tetragonal Al<sub>2</sub>GaAs<sub>3</sub> [I-4m2, no. 119] (+2% biaxial strain in the (001) plane, other dimensions held) was studied in PBE (remark: doubtful), where its static permittivity equals 14.2.
rhombohedral ordered Na<sub>0.5</sub>Li<sub>0.5</sub>Cl<sub>0.5</sub>Br<sub>0.5</sub> [R3m, no. 160] (-2.25% uniaxial strain along [0001]) was studied in PBE, where its static permittivity equals 12.2.
Within PBEsol, trigonal ordered Mg<sub>0.5</sub>Zn<sub>0.5</sub>Se [P3m1, no. 156] (-0.8% biaxial strain in the (0001) plane) is found to have a static permittivity of 8.7.
tetragonal zinc indium selenide [I-4, no. 82] (+2.25% biaxial strain in the (001) plane, other dimensions held) was studied in PBEsol (remark: doubtful), where its static permittivity equals 11.5.
rhombohedral ordered Sc<sub>0.5</sub>In<sub>0.5</sub>N [R-3m, no. 166] (at 2 GPa) was studied in PBE, where its static permittivity equals 46.5.
Within r2SCAN, RbCaF3 [Pm-3m] (remark: doubtful: two programs disagree under PBEsol) is found to have a static permittivity of 13.2.
wurtzite AlSb [P63mc] (+1.2% biaxial strain in the (11-20) plane) was studied in PBE (remark: doubtful), where its static permittivity equals 13.4. When unstrained AlSb (F-43m) is measured, the static permittivity is 12.04.
rhombohedral scandium sesquioxide [R-3c, no. 167] (at 6 GPa) was studied in PBEsol, where its static permittivity equals 18.5. Experimentally, Sc2O3 (Ia-3) at ambient pressure has a static permittivity of 14.
α-cristobalite-like carbon dioxide was studied in PBEsol, where its static permittivity equals 7.1. In the lab, CO2 (Pa-3) shows a static permittivity of 2.12 (polycrystal, 96% dense, time-domain reflectometry).
Within PBEsol, orthorhombic Al<sub>3</sub>As<sub>2</sub>Sb [Imm2, no. 44] (remark: doubtful) is found to have a static permittivity of 12.4.
vacancy-ordered double perovskite cesium hexachlorotellurate(IV) (+1% biaxial strain in the (001) plane) was studied in r2SCAN, where its static permittivity equals 6.8.
Within PBE, tetragonal ordered Rb<sub>0.5</sub>K<sub>0.5</sub>Cl [P4/mmm, no. 123] is found to have a static permittivity of 6.2.